Task: estimate the r²SCAN result for Mg3PdAl5 in #189.
Answer: volume 18 A^3/atom

Task: estimate the r2SCAN+rVV10 result for SnI2 in #62.
Answer: volume 42 A^3/atom

Q: What does r2SCAN+D4 give for ZrSiTe in #129?
A: The volume is 23 A^3/atom.
Experimentally, ZrSiTe (P4/nmm) has a volume of 21.66 Å³/atom (295 K, diffraction).

Q: What does r2SCAN+D4 give for SiHBr in #12?
A: The volume is 22 A^3/atom.

Task: estimate the r2SCAN+rVV10 result for antiperovskite Sc3AlC.
Answer: volume 18 A^3/atom

Q: What does HSE give for TlBiO2 in #3?
A: The volume is 22 A^3/atom.

Q: What does r²SCAN give for ThBe2H2 in #164?
A: The volume is 12 A^3/atom.

Task: estimate the r2SCAN+rVV10 result for ThCu2Si2 in #139.
Answer: volume 16 A^3/atom

Task: estimate the r2SCAN+D4 result for GaAl2Se3Br2 in #164.
Answer: volume 27 A^3/atom

Task: estimate the r²SCAN result for ThTiO4 in #141.
Answer: volume 15 A^3/atom

Q: What does r2SCAN+rVV10 give for tolovkite (IrSbS) in #198?
A: The volume is 18 A^3/atom.
When IrSbS (Pca21) is measured, the volume is 18.23 Å³/atom (diffraction).

Q: What does r2SCAN+rVV10 give for AuCu3-type ThSn3?
A: The volume is 26 A^3/atom.
Experiment gives it a volume of 26.31 Å³/atom (diffraction).

Task: estimate the GGA-PBEsol result for Zr3InN in Imma.
Answer: volume 18 A^3/atom

Q: What does r²SCAN give for KNaTiO3 in #15?
A: The volume is 14 A^3/atom.

Q: What does r²SCAN give for Pt7Ga in #225?
A: The volume is 15 A^3/atom.

Q: What does r²SCAN give for MgF2 in P-31m?
A: The volume is 11 A^3/atom.
When MgF2 (P42/mnm) is measured, the volume is 10.88 Å³/atom (diffraction).

Task: estimate the r2SCAN+rVV10 result for In2Se3 in #9.
Answer: volume 29 A^3/atom
Experiment gives In2Se3 (R-3m) a volume of 27.85 Å³/atom (diffraction).

Q: What does r2SCAN+rVV10 give for ScNb2Al in #216?
A: The volume is 18 A^3/atom.

Task: estimate the r²SCAN result for ZnAl2 in P-3m1.
Answer: volume 16 A^3/atom

Q: What does r²SCAN give for WMo2Tc in Fm-3m?
A: The volume is 15 A^3/atom.

Q: What does r²SCAN give for LiBaYTe3 in #63?
A: The volume is 33 A^3/atom.

Q: What does GGA-PBEsol give for PdPb2 in #225?
A: The volume is 25 A^3/atom.
In the lab, PdPb2 (I4/mcm) shows a volume of 22.95 Å³/atom (diffraction).

Task: estimate the r²SCAN result for K2TaNbO6 in Cm.
Answer: volume 13 A^3/atom

Task: estimate the r2SCAN+rVV10 result for Tl2ZrF6 in #164.
Answer: volume 17 A^3/atom